First-principles data

NaCl-type BaTe
functional: DFT (PBE)
calculated bandgap energy: 1.6 eV

LiNb3O8 (P2_1/c)
functional: HSE06 hybrid DFT
ΔH_f: -2.7 eV atom⁻¹

cubic perovskite KMnF3 (Pm-3m)
functional: r2SCAN+D4
calculated bandgap energy: 3.3 eV

La5Ge3 (P63/mcm)
functional: DFT-LDA
unit-cell parameter a: 8.873 Å
unit-cell parameter c: 6.625 Å
measured: a = 8.946, c = 6.893 Å (polycrystal, powder X-ray diffraction)

cubic LaH2
functional: r2SCAN meta-GGA
ΔH_f: -0.7 eV atom⁻¹
measured: formation enthalpy -210 kJ/mol

C15 ZrCr2
functional: revPBE
mean atomic volume: 15 Å3/atom
measured: volume 15.65 Å³/atom (diffraction)

CaB3O3(OH)5·4H2O (P2_1/c)
functional: PBE+D3
mean atomic volume: 8 Å3/atom

LiAlSi2O6 (C2/c)
functional: r2SCAN0
single-crystal elastic constant C33: 300 GPa
single-crystal elastic constant C44: 109 GPa
single-crystal elastic constant C66: 88.6 GPa

stannite-type Cu2CoSnS4
functional: DFT-LDA
remark: the same as without the splitting, since it is a metal in LDA
ω_max(Γ) with LO-TO splitting: 361 cm^-1

half-Heusler LiCdP (F-43m)
functional: DFT (PBE)
mean atomic volume: 19 Å3/atom

wurtzite MgTe (P63mc)
functional: SCAN
mean atomic volume: 34 Å3/atom
measured: volume 32.42 Å³/atom (diffraction)

Ba3NiTa2O9 (P-3m1)
functional: r2SCAN+D3
spin moment per Ni atom: 1.69 Bohr magnetons

PbHfO3 (Pbam)
functional: HSE06 hybrid DFT
single-crystal elastic constant C33: 255 GPa
single-crystal elastic constant C44: 78.0 GPa
single-crystal elastic constant C66: 83.8 GPa

xenotime ErPO4
functional: HSEsol
ω_max(Γ) with LO-TO splitting: 1225 cm^-1

wulfenite (PbMoO4) (I41/a), on the r2SCAN+D4 structure
functional: r2SCAN meta-GGA
electronic dielectric constant: 4.89

spinel CdCr2Se4 (Fd-3m)
functional: B3LYP
calculated bandgap energy: 1.6 eV
measured: optical gap 1.32 eV (spinel, 298 K, optical absorption edge)

InI (Cmcm)
functional: HSE06+D3
ΔH_f: -0.5 eV atom⁻¹
measured: formation enthalpy -116.3 kJ/mol (298 K)

rutile-type RuO2
functional: MS2
mean atomic volume: 10 Å3/atom
measured: volume 10.45 Å³/atom (diffraction)

CuFeS2 (I-42d)
functional: HSE06+D3
remark: D3 may have made this false
calculated smallest valence-to-conduction band separation at the same k-point: 1.71 eV
measured: CuFeS2 (I-42d): smallest direct gap 0.76 eV (film, spectroscopic ellipsometry)

CdCl2-type CoCl2 (R-3m)
functional: vdW-DF3-opt2
spin moment per Co atom: 2.47 Bohr magnetons
measured: ordered moment 3.1 μB (rhombohedral, for Co, neutron diffraction)

Sr2SnSe5 (P2_12_12)
functional: vdW-DF2
ΔH_f: -1.2 eV atom⁻¹

Co2TiGa (Fm-3m)
functional: r2SCANh
unit-cell parameter a: 5.846 Å
measured: a = 5.85 Å

rutile SnO2 (P4_2/mnm)
functional: rev-vdW-DF2
longitudinal sound speed: 6.64 km/s
transverse elastic wave velocity: 3.57 km/s
Debye temperature T_D: 499 K
measured: longitudinal speed of sound 7.02 km/s (rutile), transverse speed of sound 3.4 km/s (cassiterite), Debye temperature 570 K

α-Sm (R-3m)
functional: DFT (PBEsol)
remark: 4f moments left out
spin moment per Sm atom: 0.00 Bohr magnetons
measured: ordered moment 0.1 μB (rhombohedral, for Sm)

CdSnP2 chalcopyrite, based on the r²SCAN-rVV10 crystal structure
functional: B3LYP
calculated bandgap energy: 1.4 eV
measured: band gap 1.17 eV (chalcopyrite)

fluorite-type LuH2 (Fm-3m)
functional: AM05
unit-cell parameter a: 4.971 Å
measured: a = 5.033 Å (fluorite type)

CuAs2O4 (P4_2/mbc)
functional: vdW-DF2
mean atomic volume: 17 Å3/atom
measured: volume 14.69 Å³/atom (diffraction)

AlVTe2O8 (P2_1/c)
functional: r2SCANh
mean atomic volume: 13 Å3/atom
measured: volume 13.05 Å³/atom (298 K, diffraction)

ZrSnS3 (Pnma)
functional: r2SCAN meta-GGA
remark: the highest polar mode's
zone-center TO phonon frequency: 332 cm^-1

ZrSeS (P3m1)
functional: revPBE+D3
ΔH_f: -1.5 eV atom⁻¹

Dy4GaSbS9 (Aea2)
functional: r2SCAN, corrected for spin-orbit coupling
remark: 4f levels left out
calculated smallest valence-to-conduction band separation at the same k-point: 2.59 eV
measured: band gap 2.58 eV (orthorhombic)

chalcopyrite ZnGeAs2, r2SCAN-optimized structure
functional: G0W0@r2SCAN
calculated smallest valence-to-conduction band separation at the same k-point: 1.05 eV
measured: band gap 1.15 eV (chalcopyrite, at Γ)